Calculated properties

Within HSE06, La6InAgZn4 in I4/mmm is found to have a computed energy gap of 0.0 eV. Within HSE06, ScSbO4 in Cmmm (-2% biaxial strain in the (010) plane) is found to have a computed energy gap of 3.8 eV. rhombohedral B5PAsSb3 in R3m (+0.75% biaxial strain in the (10-10) plane) was studied in LAK, where its computed energy gap equals 0.8 eV. orthorhombic TaPd5 in Cmmm (+0.8% biaxial strain in the (010) plane) was studied in HSE06, where its computed energy gap equals 0.0 eV. hexagonal Be3As2 in P6_3/mmc was studied in DD-RSH-CAM, where its computed energy gap equals 1.6 eV. Within r2SCAN50, orthorhombic InSe in Pnnm is found to have a computed energy gap of 4.1 eV. In the lab, InSe (R3m) shows a band gap of 1.35 eV (at an unstated temperature, from exciton peaks in transmission). tetragonal ZrRh2Pd in P4/mmm (on the lattice of TiRh2Pd) was studied in HSE06, where its computed energy gap equals 0.0 eV. Within r2SCAN, Au2AgZn in Fm-3m (at 16 GPa) is found to have a computed energy gap of 0.0 eV.